DFT results

PET-OMat-S (machine-learned potential) run on cubic AuInSb (F-43m), neutral vacancy on the Sb sublattice, relative to the pure elements, supercell of 48 atoms finished: E_form = -0.16 eV
PBEsol+DMFT run on lakargiite (calcium zirconium trioxide), substitutional Mo impurity at the Ca site, on 1 of 8 sublattice sites finished: largest long-lived d-shell local moment in the paramagnetic state = 3.632 Bohr magnetons, maximum short-time (τ = 0) d-shell moment = 3.731 Bohr magnetons
r2SCAN run on rhombohedral YScCSe (R3m) finished: harmonic average of the effective mass of holes over crystal directions = 0.464 m₀
SCAN+rVV10 run on Ag5Cu4 (Fmm2), (010) surface, 11.8 Å film finished: density of electronic states g(E) within roughly 0.2 eV on either side of the Fermi level = 0.313 states/eV per atom
r2SCAN run on tetragonal Ba3In2O6 (I4/mmm) finished: lattice constant a = 4.203 Å, length of lattice vector c = 21.65 Å; vs observed: a = 4.187, c = 21.704 Å (diffraction)
SG4 run on tetragonal Nb2W(001) surface (I4/mmm), 14.6 Å thick finished: surface energy σ = 2.87 J m⁻²
r²SCAN+SOC run on tetragonal La2Pd3RuGe4 (P-4m2), neutral antisite Ru on the Pd sublattice (5-fold site), 30-site supercell finished: density of electronic states g(E) within roughly 0.4 eV on either side of the Fermi level = 0.494 states/eV per atom
mBJ run on corundum-type In2O3 (R-3c), Cu substituting for In, 25% Cu finished: net spin magnetic moment per cell = 2 Bohr magnetons, highest spin moment of any atom = 1.104 Bohr magnetons
r2SCAN run on orthorhombic Ti4Al(100) surface (Imma), 6.6 Å thick finished: electron work function = 4.30 eV
PBEsol run on tetragonal CuHg2AlS4 (I-4) finished: C44 = 33.22 GPa, Poisson's ratio (Hill) = 0.354, v_L (polycrystal) = 4.175 km s⁻¹, transverse wave speed c_T in a polycrystalline solid = 1.987 km s⁻¹, Debye temperature from elastic constants = 239.7 K
TASK run on monoclinic CsMoO3 (P21/m) finished: highest spin moment of any atom = 0.994 Bohr magnetons
HSE06 run on Fe3Ga, (10-10) slab, ≈13 Å thick, Fe → Co substitution at the outermost Fe sites finished: magnetic moment per atom = 1.97 μB/atom